Computed values

Task: estimate the revTPSS result for cubic perovskite PbTiO₃.
Answer: theoretical band gap E_g 1.6 eV

Q: What does BLYP give for hcp La (uniaxial [112̄0] strain of +2.4%, laterally clamped)?
A: The theoretical band gap E_g is 0.0 eV.
Measurements on unstrained La (Fm-3m) find a band gap of 0 eV (a metal, no gap).

Task: estimate the HSE06@PBE result for ordered Mg₀.₅Zn₀.₅SnO₃ [R3].
Answer: theoretical band gap E_g 4.1 eV

Q: What does HSE06 give for zinc blende SiC (uniaxial strain ∥ [110]: +1.5%)?
A: The theoretical band gap E_g is 2.2 eV.
As measured, unstrained SiC (3C, F-43m) has a band gap of 2.39 eV (298 K).

Task: estimate the PBEsol result for In₅AlAs₆ [P4̄m2] (at 6 gigapascals).
Answer: theoretical band gap E_g 0.4 eV

Task: estimate the GFN1-xTB (tight binding) result for a nanosheet of NbWS₄ (uniaxial strain ε_yy = -1%, y in-plane and ⊥ shortest lattice vector).
Answer: theoretical band gap E_g 0.0 eV

Task: estimate the PBEsol result for ordered Mg₀.₅Hg₀.₂₅Zn₀.₂₅O [Amm2].
Answer: theoretical band gap E_g 0.7 eV

Q: What does PBEsol0 give for cubic InP [F4̄3m] (+3% equibiaxial strain in (001))?
A: The theoretical band gap E_g is 1.6 eV.
When unstrained InP (F-43m) is measured, the band gap is 1.35 eV (300 K).